Simulation summary

orthorhombic Nb4N3 in Cmmm was studied in DFT-PBEsol, where its calculated VBM–CBM gap equals 0.00 eV. Measurements on NbN0.75 (alloy) find a band gap of 0 eV (metallic, no gap).
Within sX-LDA, triclinic C10H8Br2Cl2N2Pd in P-1 (pressure: 1 GPa) is found to have a calculated VBM–CBM gap of 3.62 eV.
Within hybrid DFT (HSE06), tetragonal SrMnNiAs2 in I-4m2 (remark: doubtful) is found to have a calculated VBM–CBM gap of 0.00 eV.
Within HISS, monoclinic C4H9NO4Se in Pc (pressure: 2 GPa) is found to have a calculated VBM–CBM gap of 5.69 eV.
orthorhombic ordered In0.5Al0.5As0.75Sb0.25 in Fmm2 was studied in HSE03, where its calculated VBM–CBM gap equals 1.00 eV.
BaGa2GeO6 in R-3 was studied in DD-r2SCANH, where its calculated VBM–CBM gap equals 6.52 eV.
orthorhombic VPdAu in Pmmm (uniaxially strained by +2% along [001], zero transverse strain) was studied in SCAN, where its calculated VBM–CBM gap equals 0.00 eV.
Within SCC-DFTB+LJ (tight binding), C18H8O4 in P21/c is found to have a calculated VBM–CBM gap of 2.85 eV.
rhombohedral Mg2ZrSiO6 in R3 was studied in RS-DDH, where its calculated VBM–CBM gap equals 7.11 eV.
In5AlP4Sb2 in Pm was studied in r2SCANh, where its calculated VBM–CBM gap equals 0.56 eV.
Within hybrid DFT (HSE06), monoclinic Nb3MoAs6 in Cm (pressure: 3 GPa) is found to have a calculated VBM–CBM gap of 0.00 eV.
Within DFT (r2SCAN), monoclinic NaLa2TlS4 in P2/m is found to have a calculated VBM–CBM gap of 2.04 eV.
monoclinic Na2ScSbTe4 in P2/m was studied in DFT (LDA), where its calculated VBM–CBM gap equals 0.93 eV.
Within PBEsol+DMFT, rhombohedral MgTi2TaO6 in R3 is found to have a calculated VBM–CBM gap of 0.00 eV.
hexagonal ordered TaRhGa0.5Al0.5 in P-6m2 was studied in rev-vdW-DF2, where its calculated VBM–CBM gap equals 0.00 eV.
Ga2SeS in Cm was studied in DFT (r2SCAN), where its calculated VBM–CBM gap equals 1.58 eV.
Within DFT-PBEsol, triclinic ordered AgTlS1.5Te0.25Se0.25 in P1 ([001] axis strained uniaxially by +3.6%) is found to have a calculated VBM–CBM gap of 0.00 eV.
monoclinic C6Br6 in P21/c was studied in HSE06+D3(BJ), where its calculated VBM–CBM gap equals 3.73 eV.
Within vdW-DF-C09, trigonal Hf2Nb2CN in P3m1 is found to have a calculated VBM–CBM gap of 0.00 eV.
trigonal ScGe2SbTe5 in P3m1 (biaxially strained by -2% in the (0001) plane) was studied in GLLB-SC, where its calculated VBM–CBM gap equals 0.73 eV.
Within DFT (r2SCAN), hexagonal RbHgNO3Cl2 in P63/mmc is found to have a calculated VBM–CBM gap of 3.63 eV.
Within MS-B86bl, orthorhombic BaSr2Hg4 in Immm ((001)-plane biaxial strain: -4.5%, cell clamped out of plane) is found to have a calculated VBM–CBM gap of 0.00 eV.
Within HSE06+D3(BJ), monoclinic CH3Cl in P21/c is found to have a calculated VBM–CBM gap of 6.88 eV.
Within DFT-PBEsol, monoclinic ordered Ba0.5Sr0.5Nb2O6 in P2/m (biaxially strained by +2.4% in the (100) plane) is found to have a calculated VBM–CBM gap of 2.44 eV. In experiments on unstrained Ba0.5Sr0.5Nb2O6 (tetragonal tungsten bronze, P4bm), the band gap is 3.26 eV (ceramic, spectroscopic ellipsometry).
Within GLLB-SC, orthorhombic ordered GeSe0.25Te0.75 in Pmc21 (biaxially strained by +1.5% in the (001) plane) is found to have a calculated VBM–CBM gap of 0.93 eV.
Within B3LYP, Rb2HfClBr5 in I4mm is found to have a calculated VBM–CBM gap of 4.73 eV.
Within SCAN0, hexagonal SrNiO3 in P63mc (biaxially strained by -1.5% in the (11-20) plane) is found to have a calculated VBM–CBM gap of 4.09 eV.
monoclinic BiSeI in P21/m was studied in PBE0, where its calculated VBM–CBM gap equals 2.54 eV. In experiments on BiSeI (Pnma), the optical gap is 1.32 eV (light polarised E perpendicular to c).
AlIn2GaP3Sb in Pm (+1.6% biaxial strain in the (001) plane, other dimensions held) was studied in DFT (r2SCAN), where its calculated VBM–CBM gap equals 0.72 eV.
orthorhombic Cd3CaO4 in Cmmm was studied in hybrid DFT (HSE06), where its calculated VBM–CBM gap equals 1.55 eV.
Within HSE12, Pt7Cu in Fm-3m (at 10 GPa) is found to have a calculated VBM–CBM gap of 0.00 eV.
rhombohedral Ni3In2Sn3 in R-3m was studied in MS0, where its calculated VBM–CBM gap equals 0.00 eV.